Simulation summary

Calculations on TaWC2 (tantalum tungsten carbide) (R-3m, rhombohedral) with GGA-PBE yield a density of states within about 0.4 eV of the Fermi level of 0.406 states/eV per atom.

Calculations on CuNbO3 (R-3c) (-3.6% uniaxial strain along [1-100], other dimensions held) with GGA-PBE yield a calculated band gap of 0.3 eV. Experiment gives unstrained CuNbO3 (C2/m) a band gap of 2.0 eV.

Calculations on MgZr2O5 (magnesium zirconium oxide) (Cmcm, orthorhombic) ((001) in-plane biaxial strain of +1.5%) with rigid-ion Morse (force field) yield a volume of 14 Å³/atom.

Calculations on a sheet of HfSnS2Se2 (+1.5% uniaxial strain along a shortest lattice vector) with GGA-PBE yield a lattice constant a of 3.776 Å, a lattice constant b of 6.577 Å, a mean distance to the nearest neighbour of 2.597 Å, a height between the outermost atoms of 3.077 Å, a shortest distance from Sn to its first shell of neighbours of 2.636 Å and a longest distance from Sn to its first shell of neighbours of 2.784 Å.

With GGA-PBEsol, we obtain for In3SbBi2 (Pmm2) a formation energy of 0.0 eV/atom.

With PBE+U, we obtain for Sr2LaNiO5 (strontium lanthanum nickel oxide) (Cmc2_1, orthorhombic) a formation energy of -2.7 eV/atom.

With PBE+D3(BJ), we obtain for PbCdI4 (lead cadmium iodide) (R-3m, rhombohedral) a bulk modulus of 15 GPa.

Calculations on ZnO (zinc oxide) (P6_3/mmc, hexagonal) with PBE+D3(BJ) yield an energy relative to the wurtzite structure of 264.8 meV/atom.

Calculations on rock-salt SnP (Fm-3m) (+4.5% uniaxial strain along [001], other dimensions held) with GGA-PBEsol (remark: without LO-TO splitting) yield a highest zone-center phonon frequency of 153 cm-1.

Calculations on NaCl-type CaTe (-2% [001] uniaxial strain) with GGA-PBEsol yield an energy relative to the unstrained cell of 3.928 meV/atom and a uniaxial stress, positive in tension of -2.046 GPa.

Calculations on MoW2S3Se3 (Cm, monoclinic) (ε_biax = +1.6% in the (001) plane, all other strains zero) with GFN1-xTB (tight binding) yield an energy relative to the unstrained cell of 3.779 meV/atom and a mean in-plane stress, positive in tension of 1.995 GPa.

Calculations on GeSi2O6 (C2, monoclinic) with MACE-MPA-0 (machine-learned potential) yield a volume of 14 Å³/atom.

With GGA-PBE, we obtain for the Ir-Sn compound Ir5Sn7 (I4mm, tetragonal) a lattice constant a of 8.664 Å, a lattice constant c of 6.555 Å, a density of 12.10 g/cm³ and a mean distance to the nearest neighbour of 2.674 Å.

Calculations on Mg2Zn5O7 (magnesium zinc oxide) (R3m, rhombohedral) ((10-10) in-plane biaxial strain of +1%) with GGA-PBEsol yield a volume of 12 Å³/atom.

Calculations on Pd4GeSi (P-6m2, hexagonal) (2.5 GPa) with PET-MAD-S 1.6 (machine-learned potential) yield a volume of 14 Å³/atom.

Calculations on Hf5TiN6 (hafnium titanium nitride) (P4/mmm, tetragonal) (+2% [100] uniaxial strain) with GGA-PBEsol yield a density of states within about 0.4 eV of the Fermi level of 0.337 states/eV per atom, an energy relative to the unstrained cell of 4.980 meV/atom and a uniaxial stress, positive in tension of 7.295 GPa.